Computed values

Si2SeCTe5 (P3m1) by rVV10 (remark: doubtful) => near-Fermi-level density of states (DOS, window half-width ≈ 0.2 eV) 0.156 states/eV per atom
GaAs, biaxial ε∥ = -1%, (110) plane by PBE+D4 => hole effective mass (harmonic mean over directions) 0.071 m_e, energy relative to the unstrained structure 2.239 meV atom⁻¹, average of the two in-plane principal stresses (tension taken as positive) -1.600 GPa [experimental value: unstrained GaAs (zinc blende, F-43m): hole mass 0.5 m_e]
TiInO3 (R3c) by MACE-MPA-0 (machine-learned potential) => mean atomic volume 11.8 Å³ per atom
Pb2SiSe4 (P2_1/c), ε_biax = +1.5% in the (001) plane, all other strains zero by GFN1-xTB (tight binding) => energy relative to the unstrained structure 2.455 meV atom⁻¹, average of the two in-plane principal stresses (tension taken as positive) 0.972 GPa
8H-ZnS, +1.5% uniaxial strain parallel to [0001] by LDA => energy relative to the unstrained structure 1.611 meV atom⁻¹, uniaxial stress (tension positive) 1.844 GPa
3R-CuRhO2, +1.6% uniaxial strain parallel to [1-100] by r2SCAN => lattice parameter a 3.123 angstrom, lattice parameter c 17.00 angstrom, ρ 6.958 g/cm3, mean nearest-neighbor separation 1.887 angstrom, minimum first-shell coordination distance d_min of Cu 1.831 angstrom, longest Cu–neighbour distance in the first coordination sphere 1.831 angstrom [experimental value: unstrained CuRhO2 (R-3m): a = 3.075, c = 17.165 Å (diffraction)]
Co2AlNi (P-6m2) by MACE-MPA-0 (machine-learned potential) => bulk modulus B0 175 GPa
Li3Zn (Fm-3m) by PBE+D4 => bulk modulus B0 24 GPa
Ta2O5 (Pmmn), +1.5% biaxial strain in the (001) plane by HSE06 => computed energy gap 3.61 eV [experimental value: unstrained Ta2O5 (phase not stated): band gap 4.0 eV (approximate)]
Ta4S3Se5 (Pm), -0.5% biaxial strain in the (001) plane by PBE+D3(BJ) => mean atomic volume 20.4 Å³ per atom
CdGeAs2 (P3m1), P = 2 GPa by PBE => near-Fermi-level density of states (DOS, window half-width ≈ 0.2 eV) 0.367 states/eV per atom, average vF 3.961 10⁵ m/s
Fe3AlSi (Pm-3m) by PBEsol => magnetization M 0.97 μB per atom